Calculated properties

DFT-PBE run on AgCu3O2 (R-3m), (0001) surface, 12.3 Å film finished: average nearest-neighbor distance = 1.924 Å, slab thickness between the outermost nuclei = 11.32 Å, smallest interatomic separation = 1.825 Å
DFT-PBEsol run on marcasite-type CrSb2 finished: volume per atom = 21.4 Å^3/atom [observed: volume 22.59 Å³/atom (diffraction)]
DFT-PBE run on cubic AgNi (Pm-3m), (110)-oriented surface, 17.0 Å thick film (remark: doubtful: it includes the strain energy of another functional's geometry) finished: γ_surf = 1.24 J/m²
DFT-PBEsol run on ZnGeN2 (R3m), Si substituting for N (next to 1 Ge and 3 Zn), under -0.8% of biaxial strain in the (0001) plane (on the ordered crystal's own axes), 1 in 14 finished: a-axis length = 3.158 Å, cell parameter along the c axis = 16.25 Å, ⟨d_NN⟩ (dopant site, 4-fold coordination) = 2.239 Å, ΔV_atom/V_atom = 2.783 %
r²SCAN+rVV10 run on monoclinic HfSi7C8 (Pm), V(C)^{0} center (site 7 of 8), vs. pure elements, 32 atoms/cell (remark: doubtful: it includes the strain energy of another functional's geometry) finished: E_form = 2.21 eV
MS2 run on monoclinic TiGe2O6 (C2) (remark: doubtful: it includes the strain energy of another functional's geometry) finished: formation energy = -2.07 eV per atom
DFT-PBEsol run on rhombohedral SnSi6C7 (R3m), Ga(Si) center (site 4 of 6), Ga doping level: 5.56% (remark: doubtful) finished: net spin magnetic moment per cell = 0.242 μ_B, highest spin moment of any atom = 0.029 μ_B
MACE-MPA-0+D3(BJ) (machine-learned potential) run on trigonal V2ZrO6H2 (P-3m1) (remark: doubtful: it relaxed to a cell whose proportions differ from the given one's by over 8%) finished: softest optical mode frequency at q = 0 (negative if unstable) = 63.91 cm⁻¹
DFT-PBE run on cubic LuMg3 (Pm-3m), (111)-oriented surface, 13.0 Å thick film (remark: doubtful: it includes the strain energy of another functional's geometry) finished: γ_surf = 0.86 J/m²
SevenNet-l3i5 (machine-learned potential) run on tetragonal CdCa3O4 (P4/mmm), (110)-oriented surface, 7.1 Å thick film finished: γ_surf = 0.61 J/m²
PBE+D4+U run on rock salt GdS, (110)-oriented surface, 9.8 Å thick film (remark: not the ground state) finished: highest spin moment of any atom = 7.040 μ_B
GFN1-xTB (tight binding) run on cubic ordered AlAs0.25P0.75 (P-43m) finished: incompressibility = 70 GPa
DFT-PBE run on L12 YPt3 (Pm-3m), neutral Pt-on-Y antisite, 32-atom cell (remark: doubtful) finished: density of states N(E) averaged over approximately E_F ± 0.4 eV = 0.765 states/eV per atom
DFT-PBE run on orthorhombic ordered Zr0.5Ti0.5O2 (Pmn21), (100)-oriented surface, 5.8 Å thick film finished: EA = 3.41 eV
DFT-PBEsol run on rhombohedral Ni2Fe2AsP (R-3m), (11-20)-oriented surface, 5.6 Å thick film finished: work function = 4.56 eV
PBE+D3(BJ) run on TaVS5 (Pmm2) finished: volume per atom = 23.9 Å^3/atom
DFT-PBE run on rhombohedral AlFeBi2O6 (R3), Pb(Fe) center, on 1 of 4 sublattice sites (remark: not the ground state) finished: calculated widest gap in the density of states around E_F = 1.038 eV, calculated HOMO-LUMO gap = 0.000 eV
DFT-r2SCAN run on monoclinic FeNi (C2/m), (001)-oriented surface, 17.0 Å thick film (remark: doubtful: it includes the strain energy of another functional's geometry) finished: γ_surf = 2.47 J/m²
DFT-PBE run on rhombohedral Al2Ga3P4As (R3m), (11-20)-oriented surface, 5.9 Å thick film finished: EA = 4.96 eV
DFT-PBEsol run on LiZnSb (P63mc), (11-20) surface, 8.7 Å film (remark: doubtful: it includes the strain energy of another functional's geometry) finished: γ_surf = 0.57 J/m²
revTPSS run on GeBi2S2Te2, Se(S) center (6-fold site) in a sheet, on 1 of 8 sublattice sites (remark: doubtful: it includes the strain energy of another functional's geometry) finished: ΔE_sub = 0.01 eV
DFT-r2SCAN run on rhombohedral ordered Ga0.8Al0.2P (R3m) finished: electron band mass = 0.34 m_0
DFT-HSE06 run on ordered Sb2S1.5Se1.5, two-dimensional crystal finished: ionization energy = 5.61 eV
PBE0@PBE run on SrCa2F6, (110) film, about 10 Å thick ({111} on the underlying cubic axes), with Cl for the outermost F finished: ionization energy = 9.96 eV